Computed values

| Compound | Symmetry | System | experimental value | Method | Remark | Result |
|---|---|---|---|---|---|---|
| BLa₂Pd₆Sn | C2/m | neutral Pd vacancy, pure-element reservoirs, 30-atom supercell | - | PET-OMAD-S (machine-learned potential) | - | formation energy 1.33 eV |
| Hf₂Ni(101) slab | I4/mcm | 10.0 Å thick film | - | DFT (LDA) | doubtful: it includes the strain energy of another functional's geometry | E_surf 2.19 J/m^2 |
| Hf4ZrAl | P-6 | - | - | DFT (r2SCAN) | - | mass density 10.83 g/cm³; mean distance to the closest neighbouring atom 3.045 angstrom; length of lattice vector a 5.442 angstrom; length of lattice vector c 4.973 angstrom; mean separation ⟨d⟩ between hafnium and its 12 closest neighbors 3.112 angstrom; mean separation ⟨d⟩ between zirconium and its 12 closest neighbors 3.128 angstrom |
| AlCNb₂ MAX phase | P6₃/mmc | Pd on the Al site, 1-in-8 replacement | - | hybrid DFT (HSE06) | - | density of states N(E) averaged over approximately E_F ± 0.4 eV 0.346 states/eV per atom |
| AgAu₁₁Ga₁₂Zn₆ | P31m | - | - | DFT (r2SCAN) | - | length of lattice vector a 6.995 angstrom; length of lattice vector c 13.17 angstrom |
| Co₃Fe₄Ni₂Pt | P4mm | - | - | EAM (force field) | without LO-TO splitting | highest Γ-point phonon frequency 288 cm⁻¹ |
| CdGaSbSe(112̄0) slab | R3m | 6.5 Å thick film | - | hybrid DFT (HSE06) | - | calculated E_g^dir 1.682 eV |
| GaS | R3̄m | - | GaS (3-layer polytype, R-3m): band gap = 2.55 eV (film, room-temperature photoluminescence) | optB88-vdW | - | calculated largest gap near E_F 1.526 eV; calculated energy gap between occupied and unoccupied states 1.526 eV |
| Y3PdCu2 | P4/mmm | (101) surface, 9.8 Å film | - | PET-OMat-S (machine-learned potential) | - | E_surf 1.10 J/m^2 |
| Sr2Te3Se3 | Cm | - | - | DFT-PBEsol | doubtful | average ε_∞ 16.53; mean long-wavelength refractive index 4.066 |
| Co2CuAgAl4 | C222 | - | - | EAM (force field) | doubtful: it relaxed to a cell whose proportions differ from the given one's by over 8% | atomic volume 14.8 A^3/atom |
| Hf3Zr3GaSb2 | P-62m | (10-10) surface, 13.0 Å film | - | DFT (r2SCAN) | - | E_surf 1.76 J/m^2 |
| AlHfNiPd | P6̄m2 | neutral Ni antisite on the Pd site, supercell of 32 atoms | - | v2-sregTM | - | density of states N(E) averaged over approximately E_F ± 0.4 eV 0.555 states/eV per atom |
| Mg14ZnSi | P-6m2 | neutral Mg vacancy (next to 10 Mg, 1 Si and 1 Zn), 32-atom cell | - | TASK | - | density of states N(E) averaged over approximately E_F ± 0.4 eV 0.308 states/eV per atom |
| AsClTe | P6₃mc | - | - | rVV10 | - | m_e* 0.21 mₑ |
| Hf₄InN₃ | P6₃/mmc | - | - | DFT (r2SCAN) | - | density of states N(E) averaged over approximately E_F ± 0.4 eV 0.230 states/eV per atom |
| CsF₁₂KOs₂ | R3̄m | - | - | DFT (r2SCAN) | - | m_e* 5.75 mₑ |
| Al₂Ca₄Cu₃Zn₃ | Pm | - | - | DFT (r2SCAN) | - | density of states N(E) averaged over approximately E_F ± 0.4 eV 0.434 states/eV per atom; arithmetic mean of the Voigt and Reuss shear moduli 35.16 GPa; Young's modulus (Voigt–Reuss–Hill average) 88.64 GPa; Poisson's ratio (Voigt–Reuss–Hill average) 0.261; isotropic aggregate V_P 4.968 km/s; S-wave velocity of the polycrystalline material 2.827 km/s |
| La₄MnOSe₆ | P6₃mc | Sr on the La site (site 1 of 2), 1-in-8 replacement | - | hybrid DFT (HSE06) | doubtful: it includes the strain energy of another functional's geometry | ΔE_sub 2.17 eV |
| Br₂ISc | C2/m | Zr on the Sc site, 1-in-8 replacement | - | rVV10 | - | M_tot per cell 1 μ_B; maximum site-projected spin moment 0.453 μ_B |
| HfSe₂Te₂Ti | Cm | - | - | r2SCAN+D3(BJ) | - | heat of formation -1.15 eV/atom |
| AlLa₂Mg | P4/mmm | - | - | OFR2 | - | density of states N(E) averaged over approximately E_F ± 0.4 eV 0.838 states/eV per atom |
| AgCuMg₄ | I422 | - | - | r2SCAN+rVV10 | - | density of states N(E) averaged over approximately E_F ± 0.2 eV 0.310 states/eV per atom |
| BaPt₃ | C2/m | Hf on the Ba site (20-fold site), 1-in-9 replacement | - | DFT (r2SCAN) | - | length of lattice vector a 9.567 angstrom; lattice parameter b 5.518 angstrom; length of lattice vector c 9.677 angstrom; ⟨d_NN⟩ (dopant site, 20-fold coordination) 3.376 angstrom; ΔV_atom/V_atom -1.246 % |
| TiV5Sb2 | P-4m2 | - | - | rMS-RPBEl | - | density of states N(E) averaged over approximately E_F ± 0.4 eV 1.035 states/eV per atom |
| Ag₂V₃(110) slab | I4/mmm | 6.4 Å thick film | - | BLYP | doubtful: it includes the strain energy of another functional's geometry | E_surf 1.31 J/m^2 |
| Na₄NiO₆Te | P1̄ | neutral O vacancy (site 3 of 6), pure-element reservoirs, 48-atom supercell | - | DFT (r2SCAN) | - | formation energy 3.36 eV |
| AlCV₂ MAX phase | - | Sb on the Al site, 1-in-8 replacement | - | DFT (r2SCAN) | - | ΔE_sub 1.01 eV |
| alpha-IrV(100) slab | Cmmm | 11.5 Å thick film | - | PET-OMat-S (machine-learned potential) | - | E_surf 2.88 J/m^2 |
| Co₃FePt₄ | I4/mmm | neutral Pt antisite on the Fe site, supercell of 32 atoms | - | DFT (r2SCAN) | - | mean radial displacement of the defect's first coordination shell (positive outward) 0.030 angstrom; maximum host-atom displacement 0.056 angstrom |
| AlMgZr₂ | P4/mmm | neutral Al vacancy, supercell of 36 atoms | - | DFT (r2SCAN) | - | mean radial displacement of the defect's first coordination shell (positive outward) -0.035 angstrom; maximum host-atom displacement 0.114 angstrom |
| Mg3V2O8 | Cmce | Pt substituting for Mg (site 1 of 2), 1 in 6 | - | DFT (r2SCAN) | doubtful: it includes the strain energy of another functional's geometry | ΔE_sub 7.39 eV |